Computed values

formula	symmetry	case	method	result	measured
KCaP	P63/mmc, No. 194	-	DFT-r2SCAN	total magnetic moment per atom 0.00 μ_B/atom	-
Yb2GaGe2	P4/mbm, No. 127	-	DFT-r2SCAN	mean atomic volume 21.1 Å³/atom	-
KBr2Cl	P2/m, No. 10	gap: HSE06, wavelength: 589, thickness: 500	an independent-particle absorption spectrum (r²SCAN+rVV10, shifted to HSE06's gap)	computed optical absorption edge minus bandgap 0.40 eV; abs. coeff. (589 nm) 0.00 per μm; maximum theoretical power conversion efficiency (PCE) of a solar absorber layer 500 nm thick 3.2 %; Δn(589 nm) 1.700	-
AsPSe3	R3m, No. 160	-	r²SCAN+rVV10	ΔHf 0.00 eV/atom	-
A-type Pr2O3	-	-	DFT-r2SCAN	mean atomic volume 16.0 Å³/atom	Pr2O3 (P321): volume 15.40 Å³/atom (diffraction)
Li2MgPdO3	Pmmn, No. 59	-	DFT-r2SCAN	computed VBM–CBM gap 1.69 eV	-
stannite Cu2ZnSiTe4	I-42m, No. 121	-	r²SCAN+rVV10	ΔHf -0.21 eV/atom	-
Pd2HgTl	Fm-3m, No. 225	-	DFT-r2SCAN	density 14.08 g/cm^3; ΔE vs. competing phases 67 meV atom⁻¹; energy of cohesion 2.86 eV/atom; N(EF) 0.51 per eV per atom	-